{"formula": "In2GaP2Sb", "sg": "Cm, monoclinic", "case": "(0 1 0) slab, 6.3 Å thick film", "xc": "SCAN+rVV10", "electron affinity [eV]": 4.6}
{"formula": "Ce2N2Se", "sg": "P-3m1, trigonal", "case": "(10-11) slab, 6.1 Å thick film", "xc": "r²SCAN", "electron affinity [eV]": 1.8}
{"formula": "SrLaAsS", "sg": "R3m, rhombohedral", "case": "(11-20) slab, 8.6 Å thick film", "xc": "N12-SX", "electron affinity [eV]": 2.3}
{"formula": "NaGaAs", "sg": "C2/m, monoclinic", "case": "(0 0 1) slab, 14.2 Å thick film", "xc": "HISS", "electron affinity [eV]": 2.1}
{"formula": "Pb2SO4F2", "sg": "C2/c, monoclinic", "case": "(0 0 1) slab, 8.2 Å thick film", "xc": "LDA", "electron affinity [eV]": 2.4}
{"formula": "ullmannite-type IrSbS", "case": "(0 0 1) slab, 9.0 Å thick film", "xc": "TASK", "electron affinity [eV]": 4.2}
{"formula": "CsSnSb", "sg": "P63mc", "case": "(11-20) surface, 4.5 Å film", "xc": "WC", "electron affinity [eV]": 1.7}
{"formula": "Rb5Au3O2", "sg": "Pbam, orthorhombic", "case": "(1 0 0) slab, 7.3 Å thick film", "xc": "r²SCAN", "electron affinity [eV]": 1.6}
{"formula": "2H-tungsten disulphide", "sg": "P63/mmc, hexagonal", "case": "2D sheet, N = 3 layers", "xc": "r2SCAN+D3(BJ)", "electron affinity [eV]": 4.0, "experiment": "WS2 (R3m): electron affinity 3.62 eV (film, 1 layer, inverse photoemission with UPS)"}
{"formula": "Ga2TeSe", "sg": "P63mc, hexagonal", "case": "2D sheet, N = 3 layers", "xc": "HLE16", "remark": "doubtful", "electron affinity [eV]": 6.2}
{"formula": "CuAlSe2", "sg": "R3m", "case": "(11-20) surface, 7.9 Å film", "xc": "r2SCAN+rVV10", "electron affinity [eV]": 4.0}
{"formula": "monoclinic aluminium niobate", "case": "(1 1 0) slab, 3.6 Å thick film", "xc": "rVV10", "electron affinity [eV]": 3.5}